compound, space group, case, expt., theory, remark, result
MgZn2-type W2Ni3Si, -, -0.5% uniaxial deformation along [0001], -, GGA-PBEsol, -, density of states within about 0.4 eV of the Fermi level 0.946 states/eV per atom
Mg3BiPAs2, "P-6m2, No. 187", under 1.5 GPa, -, r²SCAN, -, calculated band gap 0.00 eV
ordered Si0.5Ge0.5, "P-6m2, No. 187", -2% uniaxial deformation along [11-20], -, GGA-PBEsol, -, lowest optical phonon at the zone centre (negative if imaginary) 67.39 cm⁻¹
B1 lithium chloride, -, -, band gap = 9.4 eV, PBE+D3, -, calculated band gap 6.42 eV
Ir5NiGe3Si3, Imm2, -, -, GGA-PBEsol, -, formation energy -0.25 eV per atom
CdZnSSe, P3m1, at 4 GPa, "Cd0.5Zn0.5S0.5Se0.5 (wurtzite, P63mc): band gap = 2.43 eV (film, 300 K, optical transmission)", r²SCAN, -, calculated smallest direct gap 1.215 eV
AlInO3, "R3c, No. 161", under 10 GPa, -, GLLB-SC, -, calculated smallest direct gap 4.599 eV
GeSc2Se2Te2, -, sheet, -, GGA-PBE, doubtful, electron affinity 4.82 eV
ordered In0.75Ga0.25N, "P3m1, No. 156", "+3.6% biaxial strain in (10-10), no Poisson relaxation", -, GGA-PBE, -, "energy relative to the unstrained cell 33.75 meV/atom; mean in-plane stress, positive in tension 9.293 GPa"
CrNbF6, I4/mmm, -, -, r²SCAN, -, largest spin moment on one atom 3.721 μB
Pt2Ge, "P63/mmc, No. 194", under 1.5 GPa, -, PET-OMat-S (machine-learned potential), -, volume 15.9 Å³ per atom
PtCuAl, "P3m1, No. 156", -, -, GGA-PBEsol, -, density of states within about 0.2 eV of the Fermi level 0.454 states/eV per atom; mean Fermi velocity 6.851 10⁵ m/s; shear modulus (Hill average) 59.66 GPa; Young's modulus (Hill average) 160.3 GPa; elastic constant C11 239.1 GPa; elastic constant C12 127.1 GPa
t-tellurium, -, -, volume = 33.99 Å³/atom (diffraction), PET-OMat-S+D3(BJ) (machine-learned potential), -, volume 32.8 Å³ per atom
YSc2InN4, "P2/m, No. 10", -1% uniaxial deformation along [001], -, GGA-PBEsol, -, "hole mass (harmonic mean over directions) 0.400 m_e; energy relative to the unstrained cell 1.299 meV/atom; uniaxial stress, positive in tension -3.367 GPa"
W2MoS3Se3, -, sheet, -, GGA-PBE, doubtful, ionization potential 5.33 eV
ordered SrHf0.5Ti0.5O3, "P4/mmm, No. 123", -, -, MACE-MPA-0 (machine-learned potential), -, bulk modulus 168 GPa